Computed values

1. tetragonal Nb2HfO6 (niobium hafnium oxide) (P42/mnm, tetragonal): PET-OMat-S (machine-learned potential) lowest ω_opt(Γ) (< 0 if imaginary) -39.47 cm^-1
2. InGaSb2 (P3m1), +2% uniaxial strain along [1-100]: DFT-PBE cell volume per atom 33.6 Å^3/atom
3. orthorhombic BaSrZr2O6 (barium strontium zirconium oxide) (Amm2, orthorhombic): DFT-PBEsol lowest ω_opt(Γ) (< 0 if imaginary) -34.90 cm^-1
4. CdHg2Zn2S5 (Imm2), -0.75% biaxial strain in the (010) plane: Stillinger-Weber (force field) cell volume per atom 22.7 Å^3/atom
5. orthorhombic FeCoF4 (iron cobalt fluoride) (Cmmm, orthorhombic), uniaxial strain ε = -0.8% along [010]: SevenNet-0 (machine-learned potential) cell volume per atom 12.5 Å^3/atom
6. Sb4GaVS10 (Cm): PET-MAD-S 1.6 (machine-learned potential) bulk elastic modulus 25 GPa
7. monoclinic CoPt3Ni4Si8 (cobalt platinum nickel silicide) (Cm, monoclinic), uniaxial strain ε = -1.5% along [001]: SevenNet-0 (machine-learned potential) strain energy 0.791 meV/atom, uniaxial stress (+ tensile, − compressive) -1.250 GPa
8. beta-Ti3Au (Pm-3n, cubic), +1.6% (001) biaxial strain: EAM (force field) cell volume per atom 18.8 Å^3/atom; vs measured: unstrained Ti3Au (Pm-3n): volume = 16.54 Å³/atom (diffraction)
9. γ-GaSe (R3m): rVV10 (remark: doubtful: it includes the strain energy of another functional's geometry) heat of formation -0.55 eV atom⁻¹; vs measured: GaSe (P-6m2): formation enthalpy = -159 kJ/mol (298 K)
10. trigonal InGaAl2N4 (indium gallium aluminum nitride) (P3m1, trigonal), +2% (0001) biaxial strain: DFT-PBE a 3.315 Å, lattice constant c 10.56 Å, density ρ 4.865 g/cm3, nearest-neighbor distance averaged over all atoms 1.953 Å, smallest first-neighbour distance of aluminum 1.886 Å, longest Al–neighbour distance in the first coordination sphere 1.989 Å
11. rhombohedral Zr2TaNb2N5 (zirconium tantalum niobium nitride) (R3m, rhombohedral): PET-MAD-S 1.6 (machine-learned potential) G_VRH 105.5 GPa, isotropic Young's modulus in the Voigt–Reuss–Hill (VRH) scheme 274.8 GPa, elastic stiffness c11 357.8 GPa, elastic stiffness c12 150.5 GPa, elastic stiffness c13 182.0 GPa, elastic stiffness c33 342.0 GPa
12. cubic ordered Si0.875Ge0.125 (P-43m, cubic): GW (G₀W₀@PBE) calculated minimum direct band gap 0.912 eV
13. Ga4N3As (Pmm2): DFT-PBE density of electronic states g(E) within roughly 0.2 eV on either side of the Fermi level 0.086 states/eV per atom
14. GaAlNAs (R3m): DFT-PBE cell volume per atom 17.1 Å^3/atom
15. tetragonal Cu-Pt compound CuPt (P4/mmm, tetragonal): AM05 (remark: doubtful) density of electronic states g(E) within roughly 0.2 eV on either side of the Fermi level 0.946 states/eV per atom
16. Co4GeSi (P-6m2): r2SCAN+rVV10 density of electronic states g(E) within roughly 0.2 eV on either side of the Fermi level 0.847 states/eV per atom
17. InAlPAs (P3m1): DFT (LDA) (remark: without LO-TO splitting) highest Γ-point phonon frequency 386 cm^-1
18. rhombohedral Pt-Ni-Cu compound PtNiCu2 (R3m, rhombohedral): DFT-PBEsol density of electronic states g(E) within roughly 0.2 eV on either side of the Fermi level 0.865 states/eV per atom, mean carrier speed at the Fermi energy 3.589 10⁵ m/s, spin polarisation near the Fermi level -49.58 %, maximum spin magnetic moment on a single atom 0.432 μB
19. infinite-layer CaCoO2 (P4/mmm, tetragonal): DFT (LDA) cell volume per atom 10.7 Å^3/atom
20. Hg2SeTe (R3m): RPBE cell volume per atom 35.3 Å^3/atom
21. orthorhombic In3Al2As2Sb3 (Imm2, orthorhombic), uniaxial strain ε = -2% along [001]: DFT-PBE (remark: doubtful: the gap is so narrow that the bands may be crossed or inverted) calculated minimum direct band gap 0.025 eV
22. SnSi2 (P3m1): DFT-PBEsol G_VRH 40.93 GPa, isotropic Young's modulus in the Voigt–Reuss–Hill (VRH) scheme 102.4 GPa, elastic stiffness c11 124.6 GPa, elastic stiffness c12 41.55 GPa, elastic stiffness c13 34.95 GPa, elastic stiffness c33 143.9 GPa
23. orthorhombic ordered Zn0.8Hg0.2Te (Imm2, orthorhombic): PET-MAD-S 1.6+D3(BJ) (machine-learned potential) G_VRH 21.33 GPa, isotropic Young's modulus in the Voigt–Reuss–Hill (VRH) scheme 55.68 GPa, polycrystalline Poisson's ratio ν (Hill average) 0.305, polycrystalline longitudinal elastic wave velocity vl 3.487 km/s, speed of sound (shear waves, polycrystal) 1.847 km/s, θD from the mean sound velocity 199.6 K
24. chalcopyrite cadmium tin arsenide (I-42d, tetragonal): DFT-r2SCAN elastic stiffness c44 35.12 GPa, polycrystalline Poisson's ratio ν (Hill average) 0.300, polycrystalline longitudinal elastic wave velocity vl 4.020 km/s, speed of sound (shear waves, polycrystal) 2.150 km/s, θD from the mean sound velocity 234.3 K; vs measured: transverse speed of sound = 2.06 km/s, Debye temperature = 234.4 K (T -> 0 K)
25. TaVCN (P31m): PET-OMat-S (machine-learned potential) cell volume per atom 10.1 Å^3/atom
26. trigonal ordered Si0.0625Ge0.9375 (P3m1, trigonal), -1% (0001) biaxial strain: WC (remark: doubtful: the gap is so narrow that the bands may be crossed or inverted) calculated minimum direct band gap 0.058 eV
27. β-silicon nitride, starting from the P63 structure: DFT-PBEsol static dielectric constant 8.2; vs measured: static permittivity = 7.9 (ceramic, hot-pressed, at 10 GHz)
28. SnGeS2Se2, sheet, +2% uniaxial strain along a shortest lattice vector, other dimensions held: DFT-PBEsol E_vac − E_CBM 5.69 eV
29. cubic NaBaCeAsO6 (F-43m, cubic): MACE-MPA-0 (machine-learned potential) (remark: without LO-TO splitting) highest Γ-point phonon frequency 694 cm^-1
30. orthorhombic hafnium oxide (HfO2) (Pca21, orthorhombic), +2% (001) biaxial strain: PBE0@PBE calculated minimum direct band gap 7.305 eV; vs measured: unstrained HfO2 (phase not stated): smallest direct gap = 5.9 eV
31. triclinic lithium ditungstate (Li2W2O7) (P-1, triclinic), -1% (001) biaxial strain: DFT-r2SCAN cell volume per atom 12.3 Å^3/atom; vs measured: unstrained Li2W2O7 (P-1): volume = 12.26 Å³/atom (diffraction)
32. VNb2MoSi8 (P4/mmm): DFT (LDA) density ρ 5.721 g/cm3, nearest-neighbor distance averaged over all atoms 2.578 Å, a 3.188 Å, lattice constant c 15.92 Å, average nearest-neighbor distance at the 10-coordinate Nb site 2.660 Å